How well do first-principles methods describe B2 NiMn (Pm-3m)?

### Lattice constant a
| source | value | notes |
|---|---|---|
| r2SCAN | 2.92 Å | calculated |
| PBE | 2.919 Å | calculated |
| PBEsol | 2.869 Å | calculated |
| lab | 2.98 Å | diffraction |

### Volume
| source | value | notes |
|---|---|---|
| RPBE | 12.88 Å³/atom | calculated |
| MACE-MPA-0 (machine-learned potential) | 12.63 Å³/atom | calculated |
| SevenNet-l3i5 (machine-learned potential) | 12.42 Å³/atom | calculated |
| r2SCAN+rVV10 | 12.31 Å³/atom | calculated |
| AM05 | 11.78 Å³/atom | calculated |
| LDA | 11.31 Å³/atom | calculated |
| PBEsol | 11.81 Å³/atom | calculated |
| PBE | 12.44 Å³/atom | calculated |
| r2SCAN | 12.45 Å³/atom | calculated |
| OFR2 | 11.98 Å³/atom | calculated |
| HSE06 | 12.96 Å³/atom | calculated |
| MEAM (force field) | 11.68 Å³/atom | calculated |
| mBEEF | 12.36 Å³/atom | calculated |
| BLYP | 13 Å³/atom | calculated |
| lab | 13.23 Å³/atom | diffraction |